Simulation summary

ordered Sn0.5Si0.25Ge0.25SSe (C2) was studied in LDA, where its computed band gap equals 1.60 eV.
wurtzite BP (P63mc) (+0.5% biaxial strain in the (0001) plane) was studied in PBE0, where its computed band gap equals 2.56 eV. In the lab, unstrained BP (F-43m) shows a band gap of 2.0 eV (298 K).
Ba2InTaO6 (P4/mmm) (-1.5% biaxial strain in the (110) plane) was studied in LAK, where its computed band gap equals 1.02 eV.
CoNiSn4 (P4/mmm) was studied in GGA-PBEsol, where its computed band gap equals 0.00 eV.
Within LDA, ordered In0.2Ga0.6Al0.2As (C2) (C2 order with 40% unlike pairs) is found to have a computed band gap of 0.32 eV.
ordered Si2.5Ge0.5Sb4 (Pm) was studied in GGA-PBEsol, where its computed band gap equals 0.00 eV.
Within HSE06@PBE, Bi6Te5Se (P3m1) (+2% uniaxial strain along [1-100], other dimensions held) (remark: doubtful: the gap is so narrow that the bands may be crossed or inverted) is found to have a computed band gap of 0.09 eV.
A freestanding sheet of CdCl2 was studied in PBE+D3(BJ), where its computed band gap equals 3.95 eV.
Within HSE06@PBE, B1 RbF (-3% biaxial strain in the (110) plane, other dimensions held) is found to have a computed band gap of 7.75 eV. In the lab, unstrained RbF (Fm-3m) shows a band gap of 10.3 eV.
PTaF8 (Cmmm) (at 1.5 GPa) was studied in PBE0@PBE, where its computed band gap equals 4.58 eV.
LiH (Fm-3m) was studied in HSE06@PBE, where its computed band gap equals 3.98 eV.
InGaO3 (I4/mcm) was studied in PBE0@PBE, where its computed band gap equals 2.34 eV. Experimentally, InGaO3 (β-Ga2O3 type, C2/m) has a band gap of 3.3 eV (approximate).
Within PBE+D2, ordered RbCl0.8I0.2 (P4/mmm) is found to have a computed band gap of 3.88 eV.
PbZrO3 (P4mm) was studied in GGA-PBEsol, where its computed band gap equals 2.13 eV.
Within PBE0@PBE, CdS (P63mc) is found to have a computed band gap of 2.63 eV. In the lab, CdS (phase not stated) shows a band gap of 2.4 eV (bulk macrocrystals).
Within HSE, SnGeSe2 (Pmn21) (-2.25% biaxial strain in the (010) plane, other dimensions held) is found to have a computed band gap of 0.34 eV.
Within GGA-PBEsol, ZnSnO3 (R32) (+2% biaxial strain in the (0001) plane, other dimensions held) is found to have a computed band gap of 0.90 eV. Measurements on unstrained ZnSnO3 (R-3) find an optical gap of 3.7 eV (at an unstated temperature, by optical absorption).
ordered Cd0.5Zn0.5SnO3 (R3) (-0.5% uniaxial strain along [11-20]) was studied in HSE06@PBE, where its computed band gap equals 2.96 eV.
PbSrHfTiO6 (F-43m) was studied in PBEsol+U, where its computed band gap equals 2.77 eV.
Within GGA-PBEsol, NbW2Mo2 (Fmm2) (+1.5% biaxial strain in the (001) plane) is found to have a computed band gap of 0.00 eV.
NbTiSe4 (Pmn21) was studied in LAK, where its computed band gap equals 0.00 eV.
TaNbO5 (Cmcm) was studied in vdW-DF-cx, where its computed band gap equals 1.19 eV.
Within GW (G₀W₀@PBEsol), BiSbSeTe2 (R3m) (remark: doubtful: the gap is so narrow that the bands may be crossed or inverted) is found to have a computed band gap of 0.09 eV.
Within GGA-PBEsol, CeNi4Cd (F-43m) (-0.75% uniaxial strain along [001]) is found to have a computed band gap of 0.00 eV.